DFT results

| Compound | Symmetry | Case | Method | Result | measured |
|---|---|---|---|---|---|
| TiCo$_2$PtAl$_2$ | Amm2, #38 | - | DFT (PBEsol) | N(E) within ~0.2 eV of E$_F$ 0.599 states/eV per atom; electron spin polarization in an energy window around E$_F$ 11.50 %; largest local spin magnetic moment μ$_{spin}$ 0.436 μ_B | - |
| Ta$_2$Ru$_5$Co | P4/mmm, #123 | - | DFT (PBEsol) | N(E) within ~0.2 eV of E$_F$ 1.127 states/eV per atom | - |
| CaCdCu$_4$O$_6$ | Pmm2, #25 | lattice fixed to that of SrCaCu$_4$O$_6$ | GAM | N(E) within ~0.4 eV of E$_F$ 0.333 states/eV per atom | - |
| CsCa$_2$BiO$_5$ | Immm, #71 | - | DFT (PBEsol) | static dielectric constant 22 | - |
| MoWPt6Ge8 | R3 | - | DFT (PBEsol) | cell volume per atom 15 Å³ per atom | - |
| In$_3$NAs$_2$ | P3m1, #156 | pressurized to 4 GPa | DFT (r2SCAN) | change in cell volume -5.072 % | - |
| WCo$_3$ | P$\bar{6}$m2, #187 | - | PET-OMat-S (machine-learned potential) | cell volume per atom 12 Å³ per atom | WCo3 (P63/mmc): volume = 11.69 Å³/atom (diffraction) |
| Ba$_7$Y$_3$S$_2$ | Cmmm, #65 | - | DFT (PBEsol) | heat of formation -0.4 eV per atom | - |